Task: estimate the PBE result for trigonal Mn1 S5 Zn4 [#156].
Answer: average volume per atom 20.5 A^3/atom

Task: estimate the PBE result for MgScGaO4 [R3m] (+4.5% uniaxial strain along [0001], other dimensions held).
Answer: CBM effective mass 0.39 m₀

Task: estimate the PBE result for Cu2Cd5 [P63/mmc] (+1.5% uniaxial strain along [0001], other dimensions held).
Answer: average nearest-neighbor distance ⟨d<sub>NN</sub>⟩ 2.714 angstrom, minimum distance from Cu to its nearest neighbors 2.650 angstrom and longest Cu bond length in the first coordination shell 3.172 angstrom

Task: estimate the RPBE result for monoclinic Al2 N4 Sc1 Y1 [#10] (remark: doubtful: it includes the strain energy of another functional's geometry).
Answer: formation enthalpy -1.14 eV per atom

Q: What does r2SCAN give for rhombohedral Ge2 Hf2 O10 Zr1 [#160] (remark: doubtful)?
A: The CBM effective mass is 1.45 m₀.

Q: What does LDA give for Ta3WC4 [C2/m] (C2/m order with 46% unlike pairs)?
A: The average volume per atom is 10.7 A^3/atom.

Q: What does PBE give for cubic B1 Sc3 Sn1 [#221] (-1% uniaxial strain along [111])?
A: The lowest zone-center optical phonon frequency (negative if imaginary) is 123.2 1/cm.

Task: estimate the PBE+D3(BJ) result for an atomically thin sheet of Cl6 Mg2 Zn1.
Answer: computed band gap 5.15 eV

Task: estimate the LDA result for tetragonal Cu1 Eu1 O4 Sr1 [#107].
Answer: magnetization M 0.87 μ_B/atom

Q: What does PBEsol give for orthorhombic CaTiO<sub>3</sub> (-0.5% uniaxial strain along [001])?
A: The longest Ca bond length in the first coordination shell is 2.650 angstrom and the mean strain normal to the load axis is 0.142 %.

Q: What does GFN1-xTB (tight binding) give for TiO<sub>2</sub>-II [#60] (+3% biaxial strain in the (010) plane)?
A: The computed direct band gap is 1.949 eV.
Experimentally, unstrained TiO2 (anatase, I41/amd) has a smallest direct gap of 3.5 eV.

Q: What does r2SCAN give for tetragonal Ca2 O10 Rb1 V3 [#123]?
A: The largest single-site spin moment (m<sub>max</sub>) is 0.000 μ_B.

Q: What does PBE give for hexagonal Al1 O6 Sc1 Y2 [#187]?
A: The compression modulus is 160 GPa.

Task: estimate the r2SCAN result for Cu2HN [R3m].
Answer: average volume per atom 9.6 A^3/atom

Q: What does HSE06@PBE give for hexagonal Al1 In1 S3 [#194] (at 6 GPa)?
A: The computed direct band gap is 2.486 eV.

Q: What does PBEsol give for tetragonal ordered Rb<sub>0.6</sub>Na<sub>0.4</sub>Br [#139] (at 6 GPa)?
A: The computed direct band gap is 4.209 eV.

Task: estimate the GW (G₀W₀@PBE) result for trigonal ordered In<sub>0.5</sub>Sc<sub>0.5</sub>N [#156].
Answer: computed direct band gap 2.312 eV

Task: estimate the MACE-MPA-0 (machine-learned potential) result for orthorhombic Nb1 O4 Ti1 [#51].
Answer: average volume per atom 18.5 A^3/atom

Q: What does MS2 give for cubic Ir1 Sn2 [#225]?
A: The average volume per atom is 21.1 A^3/atom.
In the lab, it shows a volume of 21.22 Å³/atom (diffraction).

Q: What does rVV10 give for Pb2SSe [P4/nmm]?
A: The lowest zone-center optical phonon frequency (negative if imaginary) is 16.55 1/cm.

Task: estimate the PET-MAD-S 1.6 (machine-learned potential) result for monoclinic C4 Mo1 Ti2 W1 [#12].
Answer: lowest zone-center optical phonon frequency (negative if imaginary) -151.5 1/cm

Q: What does SCAN give for trigonal As1 Nb1 P1 Ta1 [#156] (+3.6% shear strain between [11-20] and [0001])?
A: The DOS near E<sub>F</sub> (about ±0.2 eV) is 0.180 states/eV per atom.

Task: estimate the PBEsol result for tetragonal Hf1 S2 Sb2 Sr1 [#99] (remark: without LO-TO splitting).
Answer: maximum zone-center phonon frequency (no LO-TO splitting) 284 1/cm

Q: What does LDA+SOC give for an atomically thin sheet of Re1 S2 Se2 Sn1?
A: The DOS near E<sub>F</sub> (about ±0.2 eV) is 0.380 states/eV per atom.

Q: What does SevenNet-l3i5 (machine-learned potential) give for B2 MnPd (+1% biaxial strain in the (001) plane)?
A: The average volume per atom is 15.3 A^3/atom.
In the lab, unstrained MnPd (Pm-3m) shows a volume of 15.63 Å³/atom (diffraction).

Q: What does PBE give for WS3 [P6/mmm]?
A: The DOS near E<sub>F</sub> (about ±0.4 eV) is 0.539 states/eV per atom.

Q: What does HSE06@PBE give for monoclinic Ge1 In2 O7 Si1 [#8] (-1% uniaxial strain along [010])?
A: The computed direct band gap is 4.299 eV.

Q: What does PBE give for wurtzite GaAs [P63mc] (-1.5% biaxial strain in the (0001) plane)?
A: The cell length a is 3.991 angstrom, the lattice parameter c is 6.713 angstrom, the calculated density is 5.189 g/cm^3, the average nearest-neighbor distance ⟨d<sub>NN</sub>⟩ is 2.460 angstrom, the minimum distance from Ga to its nearest neighbors is 2.460 angstrom and the longest Ga bond length in the first coordination shell is 2.493 angstrom.
In experiments on unstrained GaAs (F-43m), the density is 5.32 g/cm³ (semi-insulating). In experiments on unstrained GaAs (P63mc), a = 3.989, c = 6.564 Å (powder).

Q: What does PET-MAD-S 1.6 (machine-learned potential) give for monoclinic ordered Al<sub>0.25</sub>Ga<sub>0.75</sub>N [#8] (+1.5% shear strain between [001] and [010])?
A: The energy relative to the unstrained structure is 0.908 meV per atom and the tangential stress is 1.747 GPa.

Q: What does PBEsol give for rhombohedral O3 P1 V1 [#160] (remark: not the ground state)?
A: The calculated density is 3.475 g/cm^3, the average nearest-neighbor distance ⟨d<sub>NN</sub>⟩ is 1.727 angstrom, the cell length a is 5.397 angstrom, the lattice parameter c is 7.385 angstrom and the average of the 3 shortest interatomic distances from the V site is 1.940 angstrom.

Q: What does PET-OMAD-S (machine-learned potential) give for trigonal ordered Cd<sub>0.5</sub>Zn<sub>0.5</sub>Te [#156] (remark: without LO-TO splitting)?
A: The maximum zone-center phonon frequency (no LO-TO splitting) is 176 1/cm.

Task: estimate the HSE06 result for orthorhombic Ca1 I1 P1 Sr1 [#25] (at 3 GPa).
Answer: computed band gap 1.60 eV